DFT results

GLLB-SC predicts that a 2D sheet of WSTe in No. 164 (1 layer thick) has a theoretical bandgap energy of 1.81 eV.

DFT (LDA) gives a (112̄0)-oriented surface of In₅PAs₂Sb₂ in No. 160 (d_slab = 6.7 Å) a theoretical bandgap energy of 0.46 eV.

HSE06@PBE predicts that GaAl₃PAs₃ in No. 8 has a theoretical bandgap energy of 2.09 eV.

hybrid DFT (HSE06) gives CrTaO₄ (chromium tantalum oxide) in No. 109 a theoretical bandgap energy of 3.75 eV. When CrTaO4 (alloy, P42/mnm) is measured, the band gap is 2.82 eV (UV-vis diffuse reflectance).

DFT (LDA) gives W₂Mo₂S₅Se₃ in No. 8 a theoretical bandgap energy of 0.79 eV.

PBE0@PBE gives InGa₂Se₂S in No. 8 a theoretical bandgap energy of 2.13 eV.

hybrid DFT (HSE06) gives TiGeSi₂N₄O₂ in No. 1 a theoretical bandgap energy of 4.10 eV.

HSE06@PBE predicts that Na₂Zn₂SiSe in No. 99 has a theoretical bandgap energy of 0.89 eV.